We ran PBE on TiNbGe4 in Amm2 and found that its density ρ is 7.171 g/cc, its average distance from each atom to its closest neighbor is 2.652 Å, its length of lattice vector a is 3.748 Å, its lattice parameter b is 3.708 Å, its lattice constant c is 14.37 Å and its average distance from the Ge site to its first coordination shell is 2.717 Å.
When CuH3Pb in Pm-3m is calculated with PBEsol, the density ρ is 8.930 g/cc, the average distance from each atom to its closest neighbor is 2.007 Å, the length of lattice vector a is 3.706 Å and the Pb-site bond length averaged over the 12 nearest neighbours is 2.621 Å.
When Cu3O4Zn in Imm2 is calculated with PBE, the density ρ is 5.852 g/cc, the average distance from each atom to its closest neighbor is 1.983 Å, the length of lattice vector a is 3.396 Å, the lattice parameter b is 8.321 Å, the lattice constant c is 6.428 Å and the Cu-site bond length averaged over the 5 nearest neighbours is 2.065 Å.
When C6Ta5W in C2/m is calculated with PBEsol, the density ρ is 14.81 g/cc, the average distance from each atom to its closest neighbor is 2.208 Å, the length of lattice vector a is 5.425 Å, the lattice parameter b is 9.392 Å, the lattice constant c is 5.419 Å and the conventional-cell β is 109.5 degrees.
We ran PBE on PbS6SnSrTi in F-43m and found that its density ρ is 4.610 g/cc, its average distance from each atom to its closest neighbor is 2.621 Å, its length of lattice vector a is 9.803 Å and its S-site bond length averaged over the 2 nearest neighbours is 2.451 Å.
When NbP2Ta in P3m1 is calculated with PBEsol, the density ρ is 7.444 g/cc, the average distance from each atom to its closest neighbor is 2.399 Å, the length of lattice vector a is 3.346 Å, the lattice constant c is 7.726 Å and the P-site bond length averaged over the 4 nearest neighbours is 2.418 Å.
When tungstenite (S2W) in P6_3/mmc is calculated with rVV10, the density ρ is 7.367 g/cc, the average distance from each atom to its closest neighbor is 2.443 Å, the length of lattice vector a is 3.217 Å, the lattice constant c is 12.47 Å and the S-site bond length averaged over the 3 nearest neighbours is 2.443 Å. Measurements on S2W (P63/mmc) find a density of 7.5 g/cm³ (C7) and a = 3.154 Å (2H).
We ran PBEsol on Al4CdCo in Pmma and found that its density ρ is 4.787 g/cc, its average distance from each atom to its closest neighbor is 2.462 Å, its length of lattice vector a is 7.932 Å, its lattice parameter b is 3.719 Å, its lattice constant c is 6.567 Å and its Cd-site bond length averaged over the 13 nearest neighbours is 3.079 Å.
When As2B3GaN2 in Imm2 is calculated with r2SCAN+D3(BJ), the density ρ is 3.748 g/cc, the average distance from each atom to its closest neighbor is 1.762 Å, the length of lattice vector a is 3.080 Å, the lattice parameter b is 16.16 Å, the lattice constant c is 4.985 Å and the Ga-site bond length averaged over the 3 nearest neighbours is 1.853 Å.
When Ta2VAl9 in Fmmm is calculated with PBE, the density ρ is 5.804 g/cc, the average distance from each atom to its closest neighbor is 2.688 Å, the length of lattice vector a is 5.426 Å, the lattice parameter b is 8.504 Å, the lattice constant c is 16.26 Å and the V-site bond length averaged over the 12 nearest neighbours is 2.799 Å.
When Al2B5InN8 in I-4m2 is calculated with PBEsol, the density ρ is 4.281 g/cc, the average distance from each atom to its closest neighbor is 1.654 Å, the length of lattice vector a is 5.606 Å, the lattice constant c is 8.265 Å and the B-site bond length averaged over the 4 nearest neighbours is 1.662 Å.
We ran PBE on CrNTi in Cmmm and found that its density ρ is 5.715 g/cc, its average distance from each atom to its closest neighbor is 1.973 Å, its length of lattice vector a is 6.401 Å, its lattice parameter b is 7.099 Å, its lattice constant c is 2.913 Å and its Cr-site bond length averaged over the 3 nearest neighbours is 1.933 Å.
We ran PBE on AuO6Pb2Ta in Fm-3m and found that its density ρ is 10.33 g/cc, its average distance from each atom to its closest neighbor is 2.192 Å, its length of lattice vector a is 8.297 Å and its Au-site bond length averaged over the 6 nearest neighbours is 2.165 Å.
When 2H-SSeW is calculated with PBE+D3(BJ), the density ρ is 8.814 g/cc, the average distance from each atom to its closest neighbor is 2.452 Å, the length of lattice vector a is 3.214 Å, the lattice constant c is 12.42 Å and the W-site bond length averaged over the 6 nearest neighbours is 2.471 Å.
We ran PBEsol on CuLiO in I4/mmm and found that its density ρ is 4.309 g/cc, its average distance from each atom to its closest neighbor is 1.869 Å, its length of lattice vector a is 8.351 Å, its lattice constant c is 3.823 Å and its Li-site bond length averaged over the 4 nearest neighbours is 1.980 Å. When CuLiO (I4/mmm) is measured, a = 8.514, c = 3.809 Å (diffraction).
When C2N2Se2Sr in C2/c is calculated with PBEsol, the density ρ is 3.507 g/cc, the average distance from each atom to its closest neighbor is 1.567 Å, the length of lattice vector a is 10.41 Å, the lattice parameter b is 6.676 Å, the lattice constant c is 8.114 Å and the conventional-cell β is 90.23 degrees.